Calculations on In2Ga3Al3N8 [Pm] (Pm site ordering, fraction of unlike pairs = 43%) with DFT (r2SCAN) yield a mass density of 5.449 g/cc, a ⟨d_NN⟩ of 1.934 Å, an a of 5.608 Å, a b-axis lattice constant of 3.238 Å, a c-axis length of 10.60 Å and a conventional unit-cell parameter β of 90.01 °.
Experiment gives Fe2PO5 (Pnma) an ordered moment of 4.22 μB (for Fe, the larger of two iron sites, at 12.1 K). Calculations on beta-Fe2PO5 [I41/amd] with DFT (PBEsol) yield a DOS near E_F (about ±0.4 eV) of 0.526 states/eV per atom and a largest atomic spin magnetic moment of 3.545 Bohr magnetons.
Calculations on TiMoSSe3 [P3m1] (on the lattice of WMoSSe3) with rev-vdW-DF2 yield a ⟨d_NN⟩ of 2.494 Å and a mean distance between the titanium site and the 6 closest atoms of 2.527 Å.
With HSE06@PBE, we obtain for an atomically thin sheet of ordered MoS1.5Se0.5 (biaxial in-plane strain ε = +1%) (remark: doubtful) an electron affinity (EA) of 3.95 eV.
With DFT (PBEsol), we obtain for MgZn5O6 [P3m1] a V/N of 11.9 Å³/atom.
Calculations on YSc2Ga3N6 [C2] with PET-OMat-S (machine-learned potential) yield a lowest q = 0 optical phonon frequency ν_opt (minus sign if imaginary) of -110.1 1/cm.
Calculations on AlB3N2As2 [P3m1] (keeping the AlB3N2P2 lattice) with DFT (LDA) yield a DOS near E_F (about ±0.2 eV) of 0.201 states/eV per atom.
Calculations on vacancy-ordered double perovskite Rb2SnCl6 (uniaxial strain ε = -3% along [110]) with DFT (r2SCAN) yield a static relative permittivity of 6.3.
With PET-OMAD-S (machine-learned potential), we obtain for ordered InP0.25Sb0.75 [P3m1] ((0001) biaxial strain, ε = +1.6%) a V/N of 32.9 Å³/atom.
Calculations on YCoGa5 [P4/mmm] (at p = 3 GPa) with DFT (r2SCAN) yield a lowest q = 0 optical phonon frequency ν_opt (minus sign if imaginary) of 90.99 1/cm.
With PBE0@PBE, we obtain for cubic perovskite CsCaF3 a computed E_gap of 10.17 eV.
When BaTiO3 (P4mm) is measured, the electron mass is 6.5 m_e (n-type). Calculations on tetragonal perovskite BaTiO3 (+1% strain along the [100] axis, no transverse cell relaxation) with DFT (PBE) yield an electron effective mass m* of 0.67 m_0.
With SevenNet-0 (machine-learned potential), we obtain for TiO2 [P42/nmc] (remark: doubtful: the cell is unstable against strain in DFT) a second-order elastic constant C11 of 223.9 GPa, a second-order elastic constant C12 of 299.2 GPa, a second-order elastic constant C13 of 48.70 GPa, a second-order elastic constant C33 of 84.32 GPa and a second-order elastic constant C44 of -55.67 GPa.
With SevenNet-l3i5 (machine-learned potential), we obtain for TiPtSi2 [Pmn21] ((001) biaxial strain, ε = +0.75%) a V/N of 14.9 Å³/atom.
Calculations on Ta2NbWMo2 [Cmm2] ((100) biaxial strain, ε = -1%) with DFT (r2SCAN) yield a longest Nb–neighbour distance in the first coordination sphere of 2.807 Å and a strain component in the direction normal to (100) of 0.947 %.
With SevenNet-0 (machine-learned potential), we obtain for a sheet of BiCl3 an E_form of -1.08 eV per atom.
With DFT (LDA), we obtain for Ni6In2BiSb [Pmm2] a DOS near E_F (about ±0.2 eV) of 0.592 states/eV per atom.
Measurements on unstrained ZnCr2Se4 (Fd-3m) find an ordered moment of 3.04 μB (for Cr, 1.5 K, powder neutron diffraction). Calculations on spinel ZnCr2Se4 (uniaxial strain ε = -1.6% along [111]) with DFT (PBE) yield a largest atomic spin magnetic moment of 2.840 Bohr magnetons, a strain energy of 1.782 meV per atom and an applied uniaxial stress (σ > 0 for tension) of -1.589 GPa.
With DFT (PBEsol), we obtain for W2CrMoO12 [Imm2] a longest Mo–neighbour distance in the first coordination sphere of 1.891 Å.
Calculations on rhombohedral perovskite KNbO3 with GW (G0W0 from PBE) yield a computed min. direct gap of 4.578 eV.
With PBE+D3(BJ), we obtain for HfZrBr4Cl4 [P2] (uniaxial strain ε = +1.5% along [100]) an a of 6.433 Å, a b-axis lattice constant of 7.602 Å, a c-axis length of 6.477 Å, a mass density of 4.010 g/cc, a ⟨d_NN⟩ of 2.468 Å and a shortest Cl nearest-neighbour distance of 2.315 Å.
Calculations on K2Pb2Se5 [C2/c] with DFT (LDA) yield a mean distance between the lead site and the 5 closest atoms of 3.023 Å.
With DFT (PBEsol), we obtain for PdPtTe2 [P-3m1] (at p = 4 GPa) a V/N of 20.8 Å³/atom.
With WC, we obtain for ordered Ga0.2Sc0.8N [I4/m] a computed E_gap of 0.52 eV.
With DFT (PBE), we obtain for TaSbO5 [Cmmm] (at p = 5 GPa) an a of 7.500 Å, a b-axis lattice constant of 9.104 Å, a c-axis length of 7.488 Å, a mass density of 4.971 g/cc, a ⟨d_NN⟩ of 1.898 Å and a shortest Ta nearest-neighbour distance of 1.863 Å.
Calculations on ordered Si0.5Ge0.5 [Pmna] (+4.5% shear deformation between [100] and [010]) with PW91 yield a lowest q = 0 optical phonon frequency ν_opt (minus sign if imaginary) of 71.80 1/cm.
With MACE-MPA-0 (machine-learned potential), we obtain for L10 MnGa ((001) biaxial strain, ε = +1%) a V/N of 13.9 Å³/atom.
Calculations on CuAlTe2 [P3m1] ((0001) biaxial strain, ε = -0.5%) with PET-MAD-S 1.6+D3(BJ) (machine-learned potential) yield a V/N of 26.9 Å³/atom.
Calculations on ordered Ga0.75Al0.25Sb [Amm2] (uniaxial strain ε = -1% along [010]) with DFT (LDA) yield a V/N of 27.9 Å³/atom.
With MACE-MPA-0 (machine-learned potential), we obtain for Ni3Pd [P-6m2] a lowest q = 0 optical phonon frequency ν_opt (minus sign if imaginary) of 81.88 1/cm.
Calculations on CsRb2FeF5 [P4/mbm] with PBE+U yield a largest atomic spin magnetic moment of 3.770 Bohr magnetons.
With PET-MAD-S 1.6 (machine-learned potential), we obtain for ordered W0.5Mo0.5O3 [P4mm] ((001) biaxial strain, ε = -0.75%) a strain energy of 1.775 meV per atom and a direction-averaged in-plane stress σ_ip (positive for tension) of -2.678 GPa.